First-principles data

## Cs3FeF6 [Fm-3m]
HSE06 results
computed direct band gap: 5.33 eV

## LaY5N6 [C2/m]
HSE06 results
computed direct band gap: 1.27 eV
computed band gap with SOC: 1.07 eV

## Bi4SnS7 [Cm]
HSE06 results
computed direct band gap: 0.78 eV
computed band gap with SOC: 0.08 eV
computed Eg^dir (with SOC): 0.30 eV

## BaZnGaF7 [P2_1/c]
HSE06 results
computed direct band gap: 7.42 eV
computed band gap with SOC: 7.40 eV

## C9H18CoN3OS2 [P-1]
HSE06 results
computed direct band gap: 2.63 eV
computed band gap with SOC: 2.61 eV

## Sr2YMnO5 [Cmc21]
HSE06 results
computed direct band gap: 3.24 eV

## Ca2BiZnO5 [Cmc21]
HSE06 results
computed direct band gap: 1.27 eV
computed band gap with SOC: 0.90 eV

## Rb4CaF6 [R-3c]
HSE06 results
computed direct band gap: 7.97 eV
computed band gap with SOC: 7.95 eV

## Sr2V3O9 [Cc]
HSE06 results
computed direct band gap: 3.13 eV

## MnSn4Te5 [I4]
r2SCAN+rVV10 results
computed direct band gap: 0.43 eV
computed band gap with SOC: 0.19 eV

## Cu2NiSiSe4 [Fmm2]
HSE06 results
computed direct band gap: 1.11 eV

## bayerite Al(OH)3 [P21/c]
HSE06 results
computed direct band gap: 7.59 eV
computed band gap with SOC: 7.59 eV

## CsTlCuCl6 [C2]
HSE06 results
computed direct band gap: 3.31 eV
computed band gap with SOC: 2.94 eV

## CuCr4VSe8 [F-43m]
HSE06 results
computed direct band gap: 1.29 eV

## C14H14Cl2CoN4 [P2_1]
HSE06 results
computed direct band gap: 4.42 eV

## B1 yttrium mononitride
HSE06 results
computed direct band gap: 1.56 eV
computed band gap with SOC: 1.08 eV
experiment: smallest direct gap 1.45 eV (powder, optical absorption edge), band gap 1.5 eV

## Na6BaBr8 [Fm-3m]
HSE06 results
computed direct band gap: 5.32 eV
computed band gap with SOC: 5.14 eV
computed Eg^dir (with SOC): 5.14 eV

## RbPuRuO6 [Imma]
r2SCAN results
computed direct band gap: 0.30 eV
computed band gap with SOC: 0.00 eV

## SrPt3O6 [Cmmm]
HSE06 results
computed direct band gap: 0.95 eV
computed band gap with SOC: 0.88 eV
computed Eg^dir (with SOC): 0.91 eV

## BaLaO2I [P2_1/m]
HSE06 results
computed direct band gap: 5.04 eV
computed band gap with SOC: 4.84 eV
computed Eg^dir (with SOC): 4.87 eV

## HfTi2S6 [P-31m]
HSE06 results
computed direct band gap: 1.60 eV
computed band gap with SOC: 0.99 eV
computed Eg^dir (with SOC): 1.54 eV

## vivianite-type Co3(PO4)2·8H2O
HSE06 results
computed direct band gap: 4.63 eV

## KCaGeBr5 [C2/c]
HSE06 results
computed direct band gap: 4.12 eV
computed band gap with SOC: 4.03 eV

## C8H20Br4N2Pb [P2_1/c]
HSE06 results
computed direct band gap: 3.30 eV
computed band gap with SOC: 2.53 eV
computed Eg^dir (with SOC): 2.53 eV

## BaCuFeCmO5 [P4mm]
r2SCAN+U results
computed direct band gap: 0.71 eV
computed band gap with SOC: 0.10 eV

## Li3YI6 (lithium yttrium iodide) [C2]
r2SCAN+rVV10 results
computed direct band gap: 3.51 eV
computed band gap with SOC: 3.12 eV

## MgMnGeO4 [Imma]
HSE06 results
computed direct band gap: 1.76 eV

## Se (elemental selenium) [C222_1]
r2SCAN+rVV10 results
computed direct band gap: 1.67 eV
experiment: Se (P3221): smallest direct gap 1.95 eV (at an unstated temperature)

## Li2LaGdF8 [I-4]
HSE06 results
computed direct band gap: 9.88 eV

## NiRh2F11 [Iba2]
r2SCAN+U+rVV10 results
computed direct band gap: 0.11 eV

## Rb2SnI2Br4 [I4/mmm]
HSE06 results
computed direct band gap: 1.52 eV
computed band gap with SOC: 1.33 eV
computed Eg^dir (with SOC): 1.33 eV

## YSeF (yttrium selenide fluoride) [Cmcm]
HSE06 results
computed direct band gap: 3.83 eV
computed band gap with SOC: 3.32 eV